With r2SCAN, we obtain for IrSn2 (I4/mcm, no. 140) a DOS within ~0.2 eV of E_F of 0.329 states/eV per atom. With LDA, we obtain for Mg2CdHgSe4 (I-42m) a min. optical phonon freq. at Γ (imag. as negative) of 33.31 1/cm. With PBEsol, we obtain for AlCu2GaO4 (P-3m1, no. 164) a min. optical phonon freq. at Γ (imag. as negative) of 60.94 1/cm, a mean electronic dielectric constant ε_∞ of 5.787, a directionally averaged long-wavelength refractive index of 2.406 and an optical birefringence (extraordinary minus ordinary) of -0.320. With WC, we obtain for ZrTa4Mo (Amm2) (+3% biaxial strain in the (010) plane) a DOS within ~0.2 eV of E_F of 1.236 states/eV per atom. With r2SCAN, we obtain for Cs4Mg2Cd2Sb3As (Fmm2) (at 1.5 GPa) a hole conductivity effective mass (directional harmonic mean) of 0.430 m_e. Calculations on Cl7FeTe (P1, no. 1) with rev-vdW-DF2 (remark: doubtful) yield an effective mass of electrons of 7.24 m_e. With r2SCAN, we obtain for BFeNi2 (Pnma, no. 62) (under biaxial strain of +0.5% in the (001) plane) a magnetic moment per atom of 0.79 μ_B/atom. With MVS, we obtain for GaBN2 (P3m1) (-2% biaxial strain in the (0001) plane) an effective mass of electrons of 0.39 m_e. With r2SCAN, we obtain for Ni2CoAgIn2 (Amm2) a magnetic moment per atom of 0.44 μ_B/atom. With rMGGAC, we obtain for AlAsSSi (P3m1, no. 156) (under biaxial strain of +1% in the (0001) plane) a hole conductivity effective mass (directional harmonic mean) of 0.608 m_e and a median ħω of optical transitions of 5.649 eV. With PBEsol, we obtain for a 2D form of WS2 (tungsten disulfide) (under an in-plane biaxial strain of -1%) (remark: without LO-TO splitting) a highest-frequency Γ mode without LO–TO splitting of 443 1/cm. Calculations on As3Be4Rb (P4/mmm, no. 123) (in the CsBe4As3 lattice) with r2SCAN yield a hole conductivity effective mass (directional harmonic mean) of 0.287 m_e. Calculations on AsBr2Ca3Cl (P4/mmm, no. 123) with TM yield a V/N of 28.3 Å3/atom. With r2SCAN, we obtain for AlMg2Si2 (Immm, no. 71) a longest Al–X distance (X = first-shell neighbor) of 2.551 Å. With GAM, we obtain for Ge7Pb3Sn6 (Pm, no. 6) (remark: doubtful: it includes the strain energy of another functional's geometry) a formation energy from the elements of 0.24 eV per atom. Calculations on Lu2N (P6_3mc, no. 186) with OFR2 yield a DOS within ~0.2 eV of E_F of 0.669 states/eV per atom. Calculations on B2 nickel monoaluminide (Pm-3m, no. 221) with SevenNet-0 (machine-learned potential) yield a formation energy from the elements of -0.67 eV per atom. In experiments on NiAl (Pm-3m), the formation enthalpy is -118.4 kJ/mol. Calculations on BaClNPb (Pmm2, no. 25) (pressure: 4.5 GPa) with PBEsol yield a DOS within ~0.2 eV of E_F of 0.227 states/eV per atom and an average v_F of 4.735 10⁵ m/s. Calculations on GaAlBi2 (Pmm2) (+1.5% biaxial strain in the (001) plane) with BEEF-vdW yield an average in-plane stress (tensile positive) of 0.782 GPa. Calculations on NbReSe4 (Pm, no. 6) with r²SCAN+D3(BJ) yield a hole conductivity effective mass (directional harmonic mean) of 1.018 m_e, a Hill-averaged shear modulus G_H of 33.82 GPa, an aggregate Young's modulus Y (VRH) of 82.98 GPa and a Poisson's ratio (Voigt–Reuss–Hill average) of 0.227. Calculations on Cd5SSeTe3 (Cm) with r2SCAN yield an effective mass of electrons of 0.09 m_e. With DD-RSH-CAM, we obtain for BiGa2O6Sc (P-3, no. 147) a calculated E_g of 4.53 eV. Calculations on GeLaMn (P4/nmm, no. 129) with r²SCAN+SOC yield a DOS within ~0.2 eV of E_F of 0.897 states/eV per atom, a largest atomic spin magnetic moment of 3.486 Bohr magnetons and a largest absolute orbital contribution to an atom's magnetic moment of 0.003 Bohr magnetons. Measurements on it find an ordered moment of 3.58 μB (for Mn, 2 K, neutron powder diffraction). Calculations on CoNi2Si5Ta (Imm2, no. 44) with PET-OMat-S (machine-learned potential) yield a Hill-averaged shear modulus G_H of 54.34 GPa, an aggregate Young's modulus Y (VRH) of 146.2 GPa, a Poisson's ratio (Voigt–Reuss–Hill average) of 0.345, a polycrystalline P-wave velocity of 5.902 km s⁻¹, an isotropic aggregate V_S of 2.867 km s⁻¹ and a Θ_D (elastic) of 399.0 K. Calculations on K2O2Pd (Cmc2_1, no. 36) with MACE-MPA-0 (machine-learned potential) yield a formation energy from the elements of -1.13 eV per atom. With HSE06, we obtain for Ca6Si5SnSr6 (P-6, no. 174) (under biaxial strain of +0.75% in the (0001) plane) a calculated E_g of 0.35 eV. Calculations on alpha-ThSi2-type lanthanum disilicide with HSE06 yield a DOS within ~0.2 eV of E_F of 0.333 states/eV per atom. With MACE-MPA-0 (machine-learned potential), we obtain for Cl3CsTa (P6_3/mmc, no. 194) a V/N of 27.8 Å3/atom. With WC, we obtain for Pb4Hg2Se5Te (P-3m1) a calculated E_g of 0.00 eV. With r2SCAN, we obtain for Mg4SSe4Sn4Te3 (P1, no. 1) a crystal density of 5.126 g/cm³, a mean distance to the closest neighbouring atom of 2.738 Å, a unit-cell parameter a of 7.643 Å, a lattice constant b of 8.146 Å, a unit-cell parameter c of 8.154 Å and an average nearest-neighbor distance at the 6-coordinate Sn site of 3.155 Å. With PET-OMAD-S+D3(BJ) (machine-learned potential), we obtain for tetragonal zircon bismuth vanadate (I4_1/amd, no. 141) a V/N of 14.0 Å3/atom. As measured, it has a volume of 14.63 Å³/atom (diffraction). Calculations on BiGe2NbO6 (R3, no. 146) (in the Sn2BiNbO6 lattice) with rev-vdW-DF2 yield a hole conductivity effective mass (directional harmonic mean) of 0.843 m_e.